{"formula": "tetragonal AlPdSrSi2", "sg": "I-4m2, #119", "xc": "HSE06", "calculated energy gap [eV]": 0.00}
{"formula": "tetragonal Tl2VF4", "sg": "I4/mmm, #139", "xc": "r²SCAN", "electronic density of states near the Fermi level (within about 0.2 eV) [states/eV per atom]": 0.177, "spin polarization around the Fermi energy [%]": 81.12, "maximum atom-resolved spin moment [μB]": 2.369}
{"formula": "orthorhombic GdScO3 (gadolinium scandate)", "sg": "Pnma, #62", "case": "+2% [100] uniaxial strain", "xc": "HSE06", "remark": "without LO-TO splitting", "top zone-centre optical mode [cm⁻¹]": 658, "expt.": "unstrained GdScO3 (Pnma): highest zone-centre phonon 669 cm⁻¹ (single crystal, polarized Raman scattering at room temperature)"}
{"formula": "tetragonal YMg2", "sg": "I4/mmm, #139", "xc": "LDA", "volume [Å³ per atom]": 24.3, "expt.": "YMg2 (P63/mmc): volume 25.65 Å³/atom (diffraction)"}
{"formula": "monoclinic Ti2ZrO6", "sg": "Cm, #8", "xc": "r²SCAN", "smallest first-neighbour distance of zirconium [angstrom]": 2.050, "longest Zr bond length in the first coordination shell [angstrom]": 2.358}
{"formula": "tetragonal AgRh2Y3", "sg": "P4/mmm, #123", "xc": "PET-OMAD-S (machine-learned potential)", "volume [Å³ per atom]": 20.5}
{"formula": "MgYScHfO6", "sg": "R3", "case": "-3.6% biaxial strain in the (0001) plane, other dimensions held", "xc": "MVS", "calculated energy gap [eV]": 5.45}
{"formula": "orthorhombic Y4MgCaO8", "sg": "Amm2, #38", "xc": "HSE06+BSE", "n(589 nm) with excitonic effects": 2.066}